DFT results

Q: What does PBEsol give for CuNi$_{4}$In in P-6m2?
A: The density ρ is 9.391 g/cm^3, the avg. NN distance r$_{NN}$ is 2.375 Å, the length of lattice vector a is 4.136 Å, the unit cell dimension c is 4.931 Å and the average nearest-neighbor distance at the 11-coordinate Cu site is 2.551 Å.

Task: estimate the r2SCAN result for BaAg$_{2}$TlSe$_{4}$ in I-42m.
Answer: density ρ 6.518 g/cm^3, avg. NN distance r$_{NN}$ 2.751 Å, length of lattice vector a 7.315 Å, unit cell dimension c 8.316 Å and average nearest-neighbor distance at the 4-coordinate Tl site 2.699 Å

Task: estimate the r2SCAN result for Ta$_{5}$Au in C2/m.
Answer: density ρ 17.08 g/cm^3, avg. NN distance r$_{NN}$ 2.838 Å, length of lattice vector a 10.26 Å, lattice parameter b 3.468 Å, unit cell dimension c 6.352 Å and angle between the a and c axes of the conventional cell 108.6 degrees

Experimentally, TaTe2 (C2/m) has a density of 9.4 g/cm³. Experimentally, TaTe2 (P-3m1) has a = 3.7 Å (film, 1 layer, RHEED at room temperature).
Q: What does r²SCAN+rVV10 give for 1T-TaTe$_{2}$ in P-3m1?
A: The density ρ is 8.763 g/cm^3, the avg. NN distance r$_{NN}$ is 2.795 Å, the length of lattice vector a is 3.708 Å, the unit cell dimension c is 6.941 Å and the average nearest-neighbor distance at the 6-coordinate Ta site is 2.795 Å.

Q: What does r2SCAN give for Nb$_{2}$W$_{3}$TiC$_{6}$ in P4mm?
A: The density ρ is 11.16 g/cm^3, the avg. NN distance r$_{NN}$ is 2.172 Å, the length of lattice vector a is 3.109 Å, the unit cell dimension c is 13.20 Å and the average nearest-neighbor distance at the 6-coordinate Nb site is 2.206 Å.

Q: What does r2SCAN give for TaCo$_{4}$Ge$_{5}$ in P4/mmm?
A: The density ρ is 9.935 g/cm^3, the avg. NN distance r$_{NN}$ is 2.530 Å, the length of lattice vector a is 2.907 Å, the unit cell dimension c is 15.42 Å and the mean radius of the first coordination shell around the germanium site is 2.513 Å.

Task: estimate the r2SCAN result for MoCo$_{3}$Si$_{5}$ in P3m1.
Answer: density ρ 5.837 g/cm^3, avg. NN distance r$_{NN}$ 2.301 Å, length of lattice vector a 3.772 Å, unit cell dimension c 9.537 Å and average nearest-neighbor distance at the 8-coordinate Co site 2.336 Å

Task: estimate the r²SCAN+rVV10 result for ReMoSe4 in Cmm2.
Answer: density ρ 7.928 g/cm^3, avg. NN distance r$_{NN}$ 2.508 Å, length of lattice vector a 3.275 Å, lattice parameter b 13.33 Å, unit cell dimension c 5.740 Å and average nearest-neighbor distance at the 6-coordinate Re site 2.516 Å